When Co₄IrPtNi₂Al₈ in Fmm2 is calculated with DFT (PBEsol), the V/N is 12.1 Å3/atom.
When TaW5Mo in Fmm2 is calculated with MACE-MPA-0 (machine-learned potential), the shear modulus (VRH average) is 132.4 GPa, the aggregate Young's modulus Y (VRH) is 351.9 GPa, the Poisson's ratio (Voigt–Reuss–Hill average) is 0.329, the longitudinal wave velocity of the polycrystalline aggregate is 5.466 km s⁻¹, the transverse wave speed c_T in a polycrystalline solid is 2.757 km s⁻¹ and the Θ_D (elastic) is 363.0 K.
When Au₂GeSe₃ in Cc is calculated with r2SCAN meta-GGA, the calculated density is 7.539 g/cc, the mean nearest-neighbour distance is 2.405 Å, the lattice parameter along the a axis is 6.994 Å, the b-axis lattice constant is 13.09 Å, the lattice parameter c is 6.799 Å and the angle between the a and c axes of the conventional cell is 95.48 degrees.
When Hf₃NbZn₈ in P3m1 is calculated with r2SCAN meta-GGA, the electronic density of states near the Fermi level (within about 0.4 eV) is 0.800 states/eV per atom.
When Rb₂Al₂As₂O in C2/m is calculated with DFT (PBEsol), the shear modulus (VRH average) is 23.28 GPa, the aggregate Young's modulus Y (VRH) is 56.91 GPa, the median optical transition energy E_med is 4.641 eV, the Poisson's ratio (Voigt–Reuss–Hill average) is 0.222 and the longitudinal wave velocity of the polycrystalline aggregate is 4.085 km s⁻¹.
We ran PBEsol+DMFT on FeIr4In3 in P4/mmm (on the lattice of FeIr4Al3) and found that its largest paramagnetic-state d-shell local moment at long times is 2.777 μ_B and its largest instantaneous d-shell magnetic moment is 2.926 μ_B.
We ran DFT (PBEsol) on AuCuO in P21/m (+1% biaxial strain in the (100) plane) and found that its calculated band-gap energy is 0.19 eV.
When Y₃Cu₃SeS₅ in P31m is calculated with r2SCAN+D3(BJ), the electron band mass is 0.85 m_e.
We ran PBEsol+D3(BJ) on Sr2CdAsSb in Cmc21 (remark: doubtful: it includes the strain energy of another functional's geometry) and found that its ΔE_f is -0.97 eV atom⁻¹.
When orthorhombic magnesium silicon nitride in Pna2₁ (under an applied pressure of 6 GPa) is calculated with HSE06 hybrid DFT, the longest Mg bond length in the first coordination shell is 2.092 Å and the change in cell volume is -2.935 %.
When WRu3IrSi5 in P4mm is calculated with vdW-DF-cx, the electronic density of states near the Fermi level (within about 0.2 eV) is 0.444 states/eV per atom.
We ran HSE06 hybrid DFT on TaZn2 in Fd-3m and found that its V/N is 14.8 Å3/atom.
When Ag₂CuAu₃ in P3m1 is calculated with r2SCAN meta-GGA (remark: doubtful), the mean nearest-neighbour distance is 2.775 Å.
We ran DFT-LDA on YInAl2N4 in C2/m and found that its calculated E_g^dir is 1.928 eV.
When Mn₅Sn₆ in Immm is calculated with DFT (PBEsol) (remark: not the ground state), the ΔE_f is 0.25 eV atom⁻¹.
When Ti3RuCoCu in I4/mmm (+1.5% biaxial strain in the (001) plane, other dimensions held) is calculated with PBEsol+DMFT, the largest paramagnetic-state d-shell local moment at long times is 0.576 μ_B, the largest instantaneous d-shell magnetic moment is 1.637 μ_B and the mass enhancement factor is 1.510.
When CrNb₂CN₂ in P-3m1 is calculated with DFT-LDA, the electronic density of states near the Fermi level (within about 0.2 eV) is 0.396 states/eV per atom, the spin polarization P close to the Fermi level is -9.70 % and the maximum local spin moment is 2.076 μ_B.
When VSn₂PtS₈ in P-3m1 (ISPIN = 1) is calculated with r2SCAN+rVV10, the lattice parameter along the a axis is 3.539 Å, the lattice parameter c is 22.92 Å, the calculated density is 4.941 g/cc and the mean nearest-neighbour distance is 2.473 Å.
When CuAu-ordered copper indium disulfide is calculated with r2SCAN meta-GGA, the lattice parameter along the a axis is 3.932 Å, the lattice parameter c is 5.489 Å, the calculated density is 4.746 g/cc and the mean nearest-neighbour distance is 2.357 Å. When CuInS2 (P-4m2) is measured, a = 3.932, c = 5.498 Å (single crystal, single-crystal X-ray diffraction). When CuInS2 (roquesite, chalcopyrite type, I-42d) is measured, the density is 4.74 g/cm³ (from X-ray cell).
When C₂H₆IAs in Pbca is calculated with optB88-vdW, the V/N is 14.1 Å3/atom.
We ran r2SCAN meta-GGA on Pd₇AuAl₈ in Cm and found that its lattice parameter along the a axis is 12.02 Å, its b-axis lattice constant is 6.254 Å, its lattice parameter c is 8.919 Å, its calculated density is 7.746 g/cc, its mean nearest-neighbour distance is 2.533 Å and its angle between the a and c axes of the conventional cell is 132.2 degrees.
When Bi2O2Se in I4/mmm (+0.75% shear strain between [001] and [100]) is calculated with LAK, the strain energy is 0.026 meV/atom and the τ_shear is -0.009 GPa.
When MgAgZn2Se4 in C2 is calculated with DFT-LDA (remark: doubtful: it includes the strain energy of another functional's geometry), the ΔE relative to the I-42m configuration is -1.738 meV/atom.
When ZrHg2Sb in I-4m2 (-2.4% biaxial strain in the (001) plane) is calculated with PET-MAD-S 1.6 (machine-learned potential), the strain energy is 10.91 meV/atom and the mean in-plane normal stress in the tension-positive convention is -3.775 GPa.